First-principles data

When CrIn$_2$Se$_2$S$_2$ [Imma] (in the ferromagnetic phase) is calculated with DFT-HSE06, the near-Fermi-level density of states (DOS, window half-width ≈ 0.4 eV) is 0.135 states/eV per atom, the spin polarisation near the Fermi level is 33.60 % and the largest atomic spin magnetic moment is 3.515 μ_B.
We ran OFR2 on ZrTiCo$_2$ [Fm$\bar{3}$m] and found that its near-Fermi-level density of states (DOS, window half-width ≈ 0.4 eV) is 0.751 states/eV per atom, its spin polarisation near the Fermi level is 52.18 % and its largest atomic spin magnetic moment is 1.190 μ_B.
When Sr$_2$NiO$_3$Br [P4/nmm] is calculated with DFT-HSE06, the near-Fermi-level density of states (DOS, window half-width ≈ 0.4 eV) is 0.133 states/eV per atom, the spin polarisation near the Fermi level is 73.30 % and the largest atomic spin magnetic moment is 1.063 μ_B.
We ran PBEsol+SOC on TaIrGe [P$\bar{4}$3m] and found that its near-Fermi-level density of states (DOS, window half-width ≈ 0.4 eV) is 0.461 states/eV per atom.
When FeCoNi$_4$ [P2$_1$/m] is calculated with DFT-HSE06, the near-Fermi-level density of states (DOS, window half-width ≈ 0.4 eV) is 0.299 states/eV per atom, the spin polarisation near the Fermi level is -26.91 % and the largest atomic spin magnetic moment is 3.356 μ_B.
When niobium diselenide [P6$_3$mc] (+1% [11$\bar{2}$0] uniaxial strain, lateral dimensions fixed) is calculated with r2SCAN+D3(BJ), the near-Fermi-level density of states (DOS, window half-width ≈ 0.4 eV) is 0.725 states/eV per atom, the strain-induced change in total energy is 0.814 meV/atom and the applied uniaxial stress (σ > 0 for tension) is 1.483 GPa.
When NiIn$_2$O$_4$ [Imma] (in the NiGa$_2$O$_4$ lattice) is calculated with DFT-PBEsol, the near-Fermi-level density of states (DOS, window half-width ≈ 0.4 eV) is 0.148 states/eV per atom, the spin polarisation near the Fermi level is 63.86 % and the largest atomic spin magnetic moment is 1.441 μ_B.
We ran DFT-r2SCAN on In5AlP2As4 [P4mm] and found that its near-Fermi-level density of states (DOS, window half-width ≈ 0.4 eV) is 0.414 states/eV per atom.
We ran DFT-PBEsol on Hf2TiPd2Ni2Sb4 [Pm] and found that its near-Fermi-level density of states (DOS, window half-width ≈ 0.4 eV) is 0.418 states/eV per atom.
We ran SCAN+rVV10 on V$_2$Sn$_3$S$_6$Se$_4$ [P3m1] (remark: doubtful: the cells may differ in a second way, such as a distortion that only some of them made, so their differences needn't come from the stated change) and found that its near-Fermi-level density of states (DOS, window half-width ≈ 0.4 eV) is 0.315 states/eV per atom.
When SnGe11 [C222] (-1.5% biaxial strain in the (010) plane, other dimensions held) is calculated with rVV10, the near-Fermi-level density of states (DOS, window half-width ≈ 0.4 eV) is 0.047 states/eV per atom.
We ran DFT-r2SCAN on CoNi$_6$Cu$_5$ [Immm] and found that its near-Fermi-level density of states (DOS, window half-width ≈ 0.4 eV) is 0.926 states/eV per atom, its spin polarisation near the Fermi level is -61.50 % and its largest atomic spin magnetic moment is 2.162 μ_B.
When silicon ditelluride [Pa$\bar{3}$] is calculated with BEEF-vdW, the near-Fermi-level density of states (DOS, window half-width ≈ 0.4 eV) is 0.644 states/eV per atom and the total energy relative to the octahedrally coordinated 1T polytype is 175.0 meV/atom.
We ran DFT (LDA) on TiMo3Se2Te6 [P3m1] (-0.5% biaxial strain in the (0001) plane) and found that its near-Fermi-level density of states (DOS, window half-width ≈ 0.4 eV) is 0.323 states/eV per atom.
When HfNi$_6$Ge$_6$ [P6/mmm] ((0001) biaxial strain, ε = -1.5%) is calculated with GAM, the near-Fermi-level density of states (DOS, window half-width ≈ 0.4 eV) is 0.595 states/eV per atom, the strain-induced change in total energy is 7.489 meV/atom and the mean in-plane stress σ$_∥$ (positive = tensile) is -5.869 GPa.
When Nb$_6$Ni$_7$ [R$\bar{3}$m] is calculated with DFT-PBEsol, the near-Fermi-level density of states (DOS, window half-width ≈ 0.4 eV) is 1.105 states/eV per atom.
We ran MS1 on Ru$_2$Ir$_9$Co [P4/mmm] ((001) biaxial strain, ε = +2.4%) and found that its near-Fermi-level density of states (DOS, window half-width ≈ 0.4 eV) is 0.914 states/eV per atom and its spin polarisation near the Fermi level is 6.37 %.
We ran TASK on Ta$_3$Nb$_4$C$_2$N$_5$ [R3m] and found that its near-Fermi-level density of states (DOS, window half-width ≈ 0.4 eV) is 0.345 states/eV per atom.
We ran DFT-HSE06 on WV$_3$S$_2$Se$_6$ [P3m1] and found that its near-Fermi-level density of states (DOS, window half-width ≈ 0.4 eV) is 0.079 states/eV per atom, its spin polarisation near the Fermi level is 49.25 % and its largest atomic spin magnetic moment is 1.268 μ_B.
When ZrMn$_6$GaSn$_5$ [P$\bar{6}$m2] (in the ZrMn$_6$GaPb$_5$ lattice) is calculated with HSE12s, the near-Fermi-level density of states (DOS, window half-width ≈ 0.4 eV) is 0.423 states/eV per atom, the spin polarisation near the Fermi level is -18.45 % and the largest atomic spin magnetic moment is 4.487 μ_B.
We ran DFT-r2SCAN on Ta$_3$Co$_4$Ge$_4$ [Immm] and found that its near-Fermi-level density of states (DOS, window half-width ≈ 0.4 eV) is 0.532 states/eV per atom.
We ran DFT-r2SCAN on La2NiO4 [Cmce] (at 10 GPa) and found that its near-Fermi-level density of states (DOS, window half-width ≈ 0.4 eV) is 0.092 states/eV per atom, its spin polarisation near the Fermi level is -22.83 % and its largest atomic spin magnetic moment is 1.621 μ_B. When La2NiO4 (Cmce) at ambient pressure is measured, the ordered moment is 1.7 μB (for Ni, roughly, by neutron diffraction).
When Ta$_3$FePt [Cmme] (in the Ta$_3$FeNi lattice) is calculated with DFT-HSE06, the near-Fermi-level density of states (DOS, window half-width ≈ 0.4 eV) is 0.579 states/eV per atom, the spin polarisation near the Fermi level is -14.08 % and the largest atomic spin magnetic moment is 2.832 μ_B.
We ran DFT-PBEsol on SrEuPd2As2 [Imm2] and found that its near-Fermi-level density of states (DOS, window half-width ≈ 0.4 eV) is 1.604 states/eV per atom, its spin polarisation near the Fermi level is 66.80 % and its largest atomic spin magnetic moment is 6.617 μ_B.
When Au$_2$InPd$_7$Sn$_2$ [Cm] (at 10 GPa) is calculated with DFT-PBEsol, the near-Fermi-level density of states (DOS, window half-width ≈ 0.4 eV) is 0.403 states/eV per atom.
When WTi$_2$VO$_8$ [P2/m] is calculated with DFT-PBEsol, the near-Fermi-level density of states (DOS, window half-width ≈ 0.4 eV) is 0.465 states/eV per atom, the spin polarisation near the Fermi level is 43.84 % and the largest atomic spin magnetic moment is 1.479 μ_B.
We ran DFT-PBEsol on Pt$_4$Ag$_2$InGa [P4/mmm] ((001) biaxial strain, ε = -2%) and found that its near-Fermi-level density of states (DOS, window half-width ≈ 0.4 eV) is 0.291 states/eV per atom, its strain-induced change in total energy is 7.395 meV/atom and its mean in-plane stress σ$_∥$ (positive = tensile) is -3.569 GPa.
When Fe2Co2Al7 [C2/m] is calculated with DFT-r2SCAN, the near-Fermi-level density of states (DOS, window half-width ≈ 0.4 eV) is 0.374 states/eV per atom, the spin polarisation near the Fermi level is -30.05 % and the largest atomic spin magnetic moment is 2.004 μ_B.
When Nb$_5$Al$_3$C [P6$_3$/mcm] is calculated with DFT-PBEsol, the near-Fermi-level density of states (DOS, window half-width ≈ 0.4 eV) is 0.558 states/eV per atom.
When gallium arsenide [Cmcm] is calculated with LAK, the near-Fermi-level density of states (DOS, window half-width ≈ 0.4 eV) is 0.310 states/eV per atom.
We ran TM on CoFeBi$_2$O$_8$ [Cmmm] (at 1.5 GPa) and found that its near-Fermi-level density of states (DOS, window half-width ≈ 0.4 eV) is 0.220 states/eV per atom, its spin polarisation near the Fermi level is -19.62 % and its largest atomic spin magnetic moment is 2.017 μ_B.
When FePt$_6$Ag [I4/mmm] is calculated with DFT-r2SCAN, the near-Fermi-level density of states (DOS, window half-width ≈ 0.4 eV) is 0.885 states/eV per atom and the largest atomic spin magnetic moment is 3.516 μ_B.